Simulation summary

chromium phosphorus tetrasulfide (C2/m), two-dimensional structure, 2 layers
functional: rev-vdW-DF2
energy of cleavage: 0.31 J m⁻²

silicon(IV) oxide, film with its surfaces parallel to the (110) planes, about 9 Å thick
functional: GGA-PBEsol
CBM depth below vacuum: 4.23 eV

HfZrS<sub>4</sub> (P2/m)
functional: PET-MAD-S 1.6+D3(BJ) (machine-learned potential)
volume: 22.6 Å³ per atom

WCoMo<sub>2</sub> (C2/m)
functional: GGA-PBEsol
remark: doubtful: the cell and its end members may not have kept one structure
WMo<sub>3</sub>–WCo<sub>3</sub> mixing energy (P2/m endmembers as reference): 163.9 meV/atom

TaSnSe4 (P2/m), sheet, 1 layer
functional: PBE+D3(BJ)
heat of formation: -0.43 eV/atom

Mg<sub>6</sub>SiGe<sub>2</sub> (Immm), (100) slab, 9.1 Å film
functional: GGA-PBE
IP: 3.82 eV

BaSeS (Cc)
functional: r²SCAN
remark: doubtful: it includes the strain energy of another functional's geometry
heat of formation: -1.64 eV/atom

hafnium germanate (Cmmm), Ga-on-Ge substitution, 1 in 4
functional: LDA
a: 6.478 Å
lattice parameter b: 6.584 Å
lattice constant c: 3.042 Å
⟨d⟩ from the doped site to its 6 NNs: 1.999 Å
volume change per atom: 1.120 %

β-trigermanium tetranitride
functional: PBEsol+D3(BJ)
calculated largest spacing between adjacent energy levels near the Fermi level: 1.615 eV
calculated HOMO-LUMO gap: 1.615 eV

ZrNbP (Pnma), (001) slab, 8.2 Å film
functional: SevenNet-0 (machine-learned potential)
surface energy: 2.01 J m⁻²

GeSi2N4 (P21/m), (010) surface, 7.4 Å film
functional: PBE+D3(BJ)
IP: 5.84 eV

spinel zinc gallium oxide, neutral Ga vacancy, 28-atom cell, from the pure elements
functional: r²SCAN
formation energy: 9.60 eV

Mg<sub>2</sub>Cd<sub>2</sub>HgTeSe<sub>4</sub> (C2)
functional: GGA-PBEsol
heat of formation: -0.69 eV/atom

corundum-type lutetium sesquisulfide, (0001) slab, 6.0 Å film
functional: HSE06@PBE
IP: 5.42 eV

Al5P2As3 (R3m), (11-20) surface, 7.9 Å film
functional: GGA-PBEsol
surface energy: 0.85 J m⁻²

CdZnO<sub>2</sub> (Pmn2<sub>1</sub>)
functional: HSE06@PBE
calculated minimum direct energy gap: 1.558 eV

Zn2SSe (P3m1), (11-20) surface, 9.6 Å film
functional: HSE06@PBE
calculated minimum direct energy gap: 3.403 eV

gold (Im-3m), (111) slab, 5.6 Å film
functional: GGA-PBEsol
electronic DOS in a window of about ±0.2 eV centered on the Fermi energy: 0.223 states/eV per atom

titanium monosilicide, film with its surfaces parallel to the (010) planes, about 10 Å thick, with Mo for the outermost Ti
functional: SCAN
electronic DOS in a window of about ±0.2 eV centered on the Fermi energy: 0.798 states/eV per atom

TaW<sub>3</sub>S<sub>4</sub>Se<sub>4</sub> (P3m1), neutral antisite Ta on the W sublattice (next to 6 Se), 36-atom cell
functional: PBE+D3(BJ)
average outward displacement of the defect's nearest neighbors: 0.029 Å
greatest distance moved by any host atom: 0.032 Å

Na<sub>2</sub>TaNbO<sub>6</sub> (R-3), (11-20) slab, 11.1 Å film
functional: HSE06@PBE
calculated minimum direct energy gap: 4.691 eV

TiPtSi<sub>2</sub> (Pmc2<sub>1</sub>)
functional: PET-OMat-S (machine-learned potential)
volume: 15.4 Å³ per atom

silver(I) sulfide (Cmcm), (010) slab, 14.8 Å film
functional: HSE06@PBE
calculated band gap: 2.22 eV
lab value: bulk Ag2S (monoclinic phase I (distorted anti-PbCl2 type), P21/c): band gap = 0.9 eV (synchrotron IR transmission)

Ge2ScBiSeTe4 (Cm)
functional: GGA-PBE
remark: doubtful: it includes the strain energy of another functional's geometry
heat of formation: -0.41 eV/atom

chalcopyrite copper indium selenide, (110) slab, 6.2 Å film
functional: PBE+D3
IP: 4.96 eV
lab value: CuInSe2 (I-42d): ionisation energy = 5.65 eV (single crystal, (011) face, photoelectron spectroscopy)

PdAu (R-3m)
functional: r²SCAN
remark: doubtful
electronic DOS in a window of about ±0.4 eV centered on the Fermi energy: 0.594 states/eV per atom

vacancy-ordered layered perovskite caesium bismuth bromide
functional: AM05
remark: doubtful: it includes the strain energy of another functional's geometry
heat of formation: -1.30 eV/atom

CdZnNBr (R3m), (11-20) slab, 3.5 Å film
functional: revPBE+D3(BJ)
IP: 4.17 eV

indium mononitride (F-43m), (110) slab, 3.5 Å film
functional: GGA-PBEsol
CBM depth below vacuum: 4.35 eV
lab value: InN (P63mc): electron affinity = 5.8 eV (approximate)

Al<sub>4</sub>Hf<sub>3</sub>C<sub>6</sub> (R-3m)
functional: r²SCAN
electronic DOS in a window of about ±0.4 eV centered on the Fermi energy: 0.125 states/eV per atom

Fe6Sn2GeSi3 (P-6m2)
functional: GGA-PBEsol
density: 7.246 g/cm^3
mean NN distance: 2.390 Å
a: 5.082 Å
lattice constant c: 7.475 Å
mean Ge–neighbor distance (6 nearest neighbors): 2.403 Å
mean Sn–neighbor distance (6 nearest neighbors): 2.541 Å

L10 PdPt (P4/mmm), (110) slab, 17.5 Å film
functional: r2SCAN+rVV10
workfunction: 5.48 eV